DFT results

When tetragonal cobalt palladium nickel silicide CoPd3Ni2Si3 (I-4m2) (at 3 GPa) is calculated with PET-OMat-S (machine-learned potential), the cell volume per atom is 14.3 Å³ per atom.
When monoclinic ordered Cd0.75Zn0.25S (Pm) (-0.5% biaxial strain in the (001) plane) is calculated with Stillinger-Weber (force field), the cell volume per atom is 23.3 Å³ per atom.
When BiSbSeTe2 (Cm) (-3% biaxial strain in the (001) plane) is calculated with PET-OMat-S+D3(BJ) (machine-learned potential), the cell volume per atom is 30.5 Å³ per atom.
Experiment gives unstrained HfSiO4 (I41/amd) a volume of 10.73 Å³/atom (diffraction). When orthorhombic HfSiO4 (Fmmm) (-1.6% uniaxial strain along [010]) is calculated with DFT (r2SCAN), the cell volume per atom is 23.3 Å³ per atom.
When CdF2 (Fm-3m) is measured, the volume is 13.03 Å³/atom (diffraction). When fluorite CdF2 (Fm-3m) is calculated with DFT (LDA), the cell volume per atom is 12.3 Å³ per atom.
We ran DFT (r2SCAN) on monoclinic tin tungsten oxide SnWO5 (Cm) (-0.75% biaxial strain in the (001) plane) (remark: doubtful: the cell may not be fully relaxed) and found that its cell volume per atom is 12.7 Å³ per atom.
We ran GFN1-xTB (tight binding) on rhombohedral ordered In0.5Ga0.5N (R-3m) (at 4 GPa) and found that its cell volume per atom is 12.2 Å³ per atom.
In experiments on BaBiO3 (C2/m), the volume is 16.51 Å³/atom (diffraction). When cubic barium bismuth oxide BaBiO3 (Pm-3m) is calculated with vdW-DF2, the cell volume per atom is 18.7 Å³ per atom.
We ran DFT (PBEsol) on trigonal ordered In0.5Ga0.5Sb (P3m1) (+2% biaxial strain in the (0001) plane) and found that its cell volume per atom is 32.5 Å³ per atom.
We ran DFT (PBE) on PdAu4Cu3Sn4 (C2/m) (-0.8% uniaxial strain along [010]) and found that its cell volume per atom is 18.9 Å³ per atom.
We ran PET-MAD-S 1.6 (machine-learned potential) on Ga3Nb3N8 (Pm) (-1% biaxial strain in the (100) plane) and found that its cell volume per atom is 13.8 Å³ per atom.
When trigonal Pt-Cu-Al compound Pt2CuAl6 (P-3m1) (at 6 GPa) is calculated with MACE-MPA-0 (machine-learned potential), the cell volume per atom is 16.2 Å³ per atom.